Simulation summary

Compound; Space group; Case; Functional; Calculated energy gap [eV]; observed
SrSnO3; R-3; -2% uniaxial strain along [0001]; HSE06@PBE; 4.45; unstrained SrSnO3 (Pnma): band gap 4.0 eV (approximate value)
2H-AsIn; -; -; HSE06; 0.50; AsIn (wurtzite, P63mc): band gap 0.48 eV (nanostructure, 10 K, polarized photocurrent spectroscopy)
CdIn2O6Si; P4/mmm; at 16 GPa; LDA; 0.00; -
NiC3P4; I-42m; -; PBEsol; 0.00; -
AlInPSb; Pmm2; +3% shear strain between [010] and [100]; GW (G₀W₀@PBE); 0.57; -
BNbRu; P-62m; +3% uniaxial strain along [11-20]; RPBE; 0.00; unstrained BNbRu (Pmma): band gap 0 eV (a metal, no gap)
Co8Nb2TaTi; P3m1; -; PBE; 0.00; -
CdI2-type Se2Sn; -; +1.5% biaxial strain in the (0001) plane; PBEsol0; 1.34; unstrained Se2Sn (CdI2 type (C6), P-3m1): band gap 1.0 eV (indirect)
AlGa3N4; P3m1; +0.5% biaxial strain in the (0001) plane; GW (G₀W₀@PBEsol); 3.78; Al0.25Ga0.75N (alloy): optical gap 4.2 eV (film, nanostructure, 10 K, approximate absorption edge, waveguide layer in GaN quantum dot heterostructure, photoluminescence excitation)
PdCo2Si6; P-3m1; -4.5% biaxial strain in the (10-10) plane, other dimensions held; LDA; 0.00; -
HfO4W; Pc; +1% biaxial strain in the (001) plane, other dimensions held; PBE; 0.00; -
GeSe2Sn; R-3m; +2.4% biaxial strain in the (0001) plane, other dimensions held; LDA; 0.00; -